formula; symmetry; case; theory; remark; result; observed
Rb2VF4; I4/mmm; +0.5% biaxial strain in the (001) plane; DFT-LDA; -; maximum site-projected spin moment 2.586 μ_B; -
AgCuF6; R-3; -; PBEsol+SOC; doubtful: the run may have ended in a false, metastable or unconverged electronic or spin state; maximum site-projected spin moment 0.001 μ_B; -
cubic Ba₂CoO₆Sb; Fm-3m; -; LDA+U; not the ground state; maximum site-projected spin moment 2.972 μ_B; -
cubic F₆FeLa; Fm-3m; -0.8% (110) biaxial strain; SCAN; -; maximum site-projected spin moment 4.306 μ_B; -
Ca2ScRuO6; Fm-3m; -; rSCAN; not the ground state; maximum site-projected spin moment 2.072 μ_B; -
tetragonal ClFr₂I₅Mn; I4mm; -; HSE; -; "maximum site-projected spin moment 3.920 μ_B; enthalpy of mixing ΔH_mix from the Fm-3m end members Fr₂MnCl₆ and Fr₂MnI₆ 5.522 meV/atom"; -
cubic F₆FeV; Fm-3m; in the unit cell of FeNbF₆; GGA-PBEsol; -; maximum site-projected spin moment 3.797 μ_B; -
monoclinic Mn₂Pb₂S₃Te; Pm; -; PBEsol+U+SOC; not the ground state; "maximum site-projected spin moment 4.565 μ_B; magnitude of the largest atomic orbital magnetic moment 0.005 μ_B"; -
triclinic copper selenite; P-1; P = 2 GPa; rVV10; not the ground state; maximum site-projected spin moment 0.599 μ_B; CuSeO3 (P21/c): ordered moment = 0.73 μB (for Cu, the larger of two copper sites' moments, at 1.5 K, by neutron diffraction, on a powder and a single crystal)
Ba2MnTeO6; Fm-3m; +1.5% biaxial strain in the (001) plane, other dimensions held; PBE0; not the ground state; "maximum site-projected spin moment 4.444 μ_B; strain energy per atom 5.247 meV/atom; ⟨σ_∥⟩ (tension positive) 3.851 GPa"; unstrained Ba2MnTeO6 (Fm-3m): ordered moment = 4.34 μB (for Mn, 2.1 K, neutron powder diffraction)
trigonal Bi₂CeLi₃; P-3m1; -; DFT-LDA; -; maximum site-projected spin moment 0.890 μ_B; -
alpha-oxygen (O); -; -; DFT-LDA; -; maximum site-projected spin moment 0.805 μ_B; -